AgVO3 in Fd-3m by r²SCAN+D3(BJ) => conduction-band effective mass 0.61 m_e
SnPbHf2O6 in Amm2, +2% biaxial strain in the (010) plane by PBE => conduction-band effective mass 0.37 m_e
K2SeBr6 in Fm-3m, -0.5% (001) biaxial strain by GLLB-SC => conduction-band effective mass 0.37 m_e
Sn4S2SeTe, sheet, on the lattice of Ge4S2SeTe by PBEsol => conduction-band effective mass 1.60 m_e
tetragonal NaNbO3 in P4/mbm, +0.5% (100) biaxial strain by PBEsol => conduction-band effective mass 0.40 m_e
AgCuCl2 in P3m1 by PBE => conduction-band effective mass 0.20 m_e
TiO2-B by GFN1-xTB (tight binding) (remark: doubtful) => conduction-band effective mass 2.45 m_e; vs experiment: TiO2 (anatase, I41/amd): electron mass 1 m_e (approximate)
4H-Si, +2% (11-20) biaxial strain by PBE => conduction-band effective mass 0.33 m_e; vs experiment: unstrained Si (Fd-3m): electron mass 0.26 mₑ (a conductivity mass)
AlPb2NbO6 in Pmm2, using the ScPb2NbO6 cell parameters by PBE (remark: doubtful) => conduction-band effective mass 1.35 m_e
LaSbO3 in P2_1/m by PBE => conduction-band effective mass 2.31 m_e
ordered In0.6Ga0.4N in Cm by LDA (remark: doubtful: the gap is so narrow that the bands may be inverted) => conduction-band effective mass 0.04 m_e
CuInCl4 in P2/m by r²SCAN+D4 => conduction-band effective mass 0.57 m_e
ordered ZnS0.5Se0.5 in P3m1, -4.5% (0001) biaxial strain by PBEsol => conduction-band effective mass 0.13 m_e
PbFCl-type SrFCl by r2SCAN => conduction-band effective mass 0.55 m_e
ordered GaP0.2As0.8 in R3m, +0.5% (0001) biaxial strain by TPSS => conduction-band effective mass 0.05 m_e
HfS2 in P6_3mc by PBE => conduction-band effective mass 0.59 m_e